r-BN (R3m), +0.75% biaxial strain in the (0001) plane
functional: DD-RSH-CAM
calculated band-gap energy: 6.39 eV
experiment: unstrained BN (3-layer polytype, R3m): optical gap = 5.95 eV (8 K, micro-photoluminescence)

Sc4Sb3Se (Pm-3m), on the lattice of Sc4As3Se
functional: BEEF-vdW
average DOS within approximately ±0.2 eV of the Fermi level: 0.271 states/eV per atom

WMo5 (C2/m)
functional: r2SCAN
remark: without LO-TO splitting
highest phonon wavenumber at q = 0 (without LO–TO splitting): 268 cm^-1

Hf2TaIn (P4/mmm)
functional: r2SCAN
average DOS within approximately ±0.2 eV of the Fermi level: 0.817 states/eV per atom
mean Fermi speed: 3.975 10⁵ m/s
direction-averaged Drude plasma frequency: 4.364 eV
in-plane Drude plasma frequency: 4.856 eV
c-axis unscreened plasma energy: 3.158 eV
mean ρ0 × λ over crystal directions: 12.18 10⁻¹⁶ Ω m²

CdPbSe2 (P4/mmm)
functional: rMS-RPBEl
atomic volume: 26.7 Å^3/atom

SnPbSi (Imm2), on the lattice of SnGeSi
functional: r2SCAN
frequency of the lowest Γ-point optical mode (negative values denote imaginary frequencies): -58.09 cm^-1

WRu3 (P63/mmc)
functional: PBEsol
remark: without LO-TO splitting
highest phonon wavenumber at q = 0 (without LO–TO splitting): 249 cm^-1

ZrIr (Cmcm)
functional: r2SCAN
calculated band-gap energy: 0.00 eV

Ba2Sb2O5 (P21/c)
functional: r2SCAN
electron band mass: 0.58 m_e

W4Rh (I4/mmm)
functional: rev-vdW-DF2
atomic volume: 15.6 Å^3/atom

Mg2PtAg (P4/mmm)
functional: PBEsol
second-order elastic constant C33: 110.6 GPa
second-order elastic constant C44: 65.82 GPa
direction-averaged Drude plasma frequency: 6.985 eV
in-plane Drude plasma frequency: 7.445 eV
c-axis unscreened plasma energy: 5.959 eV
mean ρ0 × λ over crystal directions: 9.707 10⁻¹⁶ Ω m²

Hf3NbCN3 (Immm)
functional: PBEsol
room-temperature resistivity: 17.9 μΩ-cm

Ta3Pd2Zn (P4mm), on the lattice of Zr3Pd2Zn
functional: optB86b-vdW
average DOS within approximately ±0.2 eV of the Fermi level: 0.800 states/eV per atom

Ta2VN3 (Cm)
functional: HSE06
atomic volume: 10.0 Å^3/atom

TiSn (P63/mmc), on the lattice of TiGe
functional: PET-OMAD-S (machine-learned potential)
frequency of the lowest Γ-point optical mode (negative values denote imaginary frequencies): 165.0 cm^-1

TiNbZn6 (P4/mmm)
functional: HSE06
atomic volume: 15.1 Å^3/atom